Q: What does DFT-PBE give for the (110) facet of Pt-Cu compound PtCu [P4mm] (3.9 Å slab) (remark: doubtful)?
A: The density of states within about 0.2 eV of the Fermi level is 0.966 states/eV per atom.

Q: What does DFT-PBEsol give for the (11-20) facet of Co-Pd-Ni compound CoPdNi [P3m1] (6.5 Å slab)?
A: The work function is 4.65 eV.

Q: What does DFT (r2SCAN) give for NbWSe2Te2 [P-6m2] (remark: doubtful)?
A: The density of states within about 0.4 eV of the Fermi level is 0.476 states/eV per atom.

Task: estimate the DFT (r2SCAN) result for a neutral Sc_{Al} center in scandium aluminum antimonide ScAlSb2 [R3m] (simulation box of 28 atoms).
Answer: theoretical widest gap near the Fermi level 1.219 eV and theoretical gap between filled and empty levels 1.219 eV

Q: What does DFT (LDA) give for α-GeSe?
A: The theoretical band gap is 0.22 eV.
Experimentally, it has a band gap of 1.13 eV (single crystal, room-temperature absorption).

Task: estimate the DFT-PBE result for the (010) surface of HfO2 [Pca21] (5.0 Å film).
Answer: ionization energy 7.18 eV

Task: estimate the AM05 result for the (110) facet of Ta-Mo compound TaMo2 [Fmmm] (5.3 Å slab) (remark: doubtful: it includes the strain energy of another functional's geometry).
Answer: surface energy 3.42 J/m2

Q: What does optB88-vdW give for a neutral V_{N} center (site 3 of 8) in SnGeSiN4 [Pm] (28-atom cell, μi = μi(pure element)) (remark: doubtful: it includes the strain energy of another functional's geometry)?
A: The defect formation energy is 4.87 eV.

Task: estimate the MEAM (force field) result for the Fe-Co-Ni compound Fe2Co3Ni3 [Pmmm].
Answer: shear modulus (Hill average) 88.15 GPa and Young's modulus (Hill average) 231.1 GPa

Q: What does HSEsol give for the (11-20) surface of anti-CdCl2-type Cs2O [R-3m] (6.2 Å film)?
A: The theoretical band gap is 1.71 eV.
When bulk Cs2O (R-3m) is measured, the band gap is 2.0 eV.

Q: What does WC give for the (100) facet of potassium gold sulfide KAuS [Cmcm] (15.7 Å slab)?
A: The surface energy is 0.28 J/m2.

Q: What does PBE+SOC give for a 2D form of ordered Sn0.5Ge0.5C?
A: The electron affinity is 2.95 eV.

Q: What does DFT-PBE give for a Sc_{Zr} center in ordered Hf0.5Zr0.5 [P-6m2] (1 out of 18) (remark: doubtful: the average over energy may be far from the value at the Fermi level itself, and can even change the other way)?
A: The density of states within about 0.4 eV of the Fermi level is 0.990 states/eV per atom.

Q: What does DFT (r2SCAN) give for a neutral V_{As} center (site 5 of 6) in ordered Ga0.5Al0.5As [P3m1] (36-atom cell, μi = μi(pure element)) (remark: doubtful)?
A: The defect formation energy is 3.75 eV.

Q: What does HSEsol give for ceria (CeO2) [Fm-3m]?
A: The theoretical band gap is 3.43 eV.
Measurements on CeO2 (Fm-3m) find a band gap of 3.2 eV (cubic).

Q: What does r²SCAN+D3(BJ)-ATM+SOC give for WSiC2 [P63mc]?
A: The density of states within about 0.4 eV of the Fermi level is 0.408 states/eV per atom.

Task: estimate the r²SCAN+rVV10 result for a neutral Nb_{Ti} center in hafnium titanium niobium nitride HfTiNbN3 [I4mm] (simulation box of 30 atoms).
Answer: density of states within about 0.4 eV of the Fermi level 0.329 states/eV per atom

Task: estimate the DFT-PBEsol result for the (110) surface of CsRb3 [Fm-3m] (8.0 Å film).
Answer: work function 2.18 eV

Task: estimate the PET-OMat-S (machine-learned potential) result for a (010)-oriented ordered In0.5Ga0.25Al0.25N surface [Cm] (5.0 Å slab).
Answer: surface energy 1.50 J/m2

Task: estimate the DFT-PBE result for a 2D form of ordered Hf0.5Ti0.5S0.5Se1.5 [Pm] (2L).
Answer: work function 5.47 eV

Task: estimate the DFT-PBEsol result for a Ta_{W} center in ordered Mo0.875W0.125 [Im-3m] (1 out of 4).
Answer: density of states within about 0.4 eV of the Fermi level 0.621 states/eV per atom

Q: What does HSE03 give for the (100) surface of LaCuOSe [P4/nmm] (6.0 Å film)?
A: The theoretical smallest direct gap is 1.738 eV.
As measured, bulk LaCuOSe (P4/nmm) has a band gap of 2.82 eV.

Q: What does PBE+D3(BJ) give for a sheet of Bi2Sb2S3Te3 [Cm] (2 layers)?
A: The mean distance to the nearest neighbour is 2.771 Å, the height between the outermost atoms is 17.42 Å and the mean spacing of the layers is 9.874 Å.

Task: estimate the DFT-PBEsol result for Y4O4TeSe [Cmmm].
Answer: theoretical band gap 1.55 eV

Task: estimate the DFT-PBEsol result for the (10-10) facet of hafnium zirconium nitride HfZr2N3 [P-3m1] (11.1 Å slab).
Answer: mean distance to the nearest neighbour 2.164 Å, distance between the film's outermost nuclei 9.795 Å and shortest distance between two atoms 2.018 Å

Q: What does PET-OMAD-S (machine-learned potential) give for a neutral V_{Si} center in zirconium molybdenum silicide ZrMoSi [Fmmm] (24-atom cell, μi = μi(pure element))?
A: The defect formation energy is 3.29 eV.

Q: What does DFT-PBEsol give for Si5C [I-4m2]?
A: The density of states within about 0.2 eV of the Fermi level is 0.066 states/eV per atom.

Task: estimate the PBE+D3(BJ) result for ordered Cd0.75Hg0.25Cl1.25Br0.75 [Cm].
Answer: mean spacing of the layers 6.017 Å

Q: What does rev-vdW-DF2 give for the (010) facet of titanium palladium silicide TiPdSi2 [P21/m] (7.0 Å slab)?
A: The density of states within about 0.2 eV of the Fermi level is 0.609 states/eV per atom.

Task: estimate the DFT-PBE result for the (111) surface of Cu [Fm-3m] (22.6 Å film).
Answer: density of states within about 0.2 eV of the Fermi level 0.313 states/eV per atom

Q: What does DFT (LDA) give for cubic AlAs?
A: The theoretical smallest direct gap is 1.542 eV.
When it is measured, the smallest direct gap is 3.02 eV (300 K).

Q: What does PBE+D3(BJ) give for a neutral Al_{Ga} center (site 1 of 3) in ordered Ga1.5Al0.5O3 [Cm] (30-atom cell, μi = μi(pure element)) (remark: doubtful: it includes the strain energy of another functional's geometry)?
A: The defect formation energy is -2.94 eV.